DFT results

crystal, space group, case, method, result, experimental value
ordered W₀.₂₅Mo₀.₇₅N, "P3̄m1, No. 164", +2% uniaxial strain along [1-100], RPBE, density of states within about 0.2 eV of the Fermi level 0.434 states/eV per atom, -
MoZrN2, P-6m2, -, WC, density of states within about 0.2 eV of the Fermi level 0.510 states/eV per atom; mean Fermi velocity 2.594 10⁵ m/s, -
HScO₂, "Pa3̄, No. 205", -, DFT (PBEsol), bulk modulus 181 GPa, "HScO2 (Pnma): bulk modulus = 101 GPa (powder, in situ X-ray diffraction to 4.12 GPa)"
Fe2Ni3, P-3m1, -4.5% biaxial strain in the (0001) plane, DFT (PBE), strain normal to the (0001) plane 0.803 %, -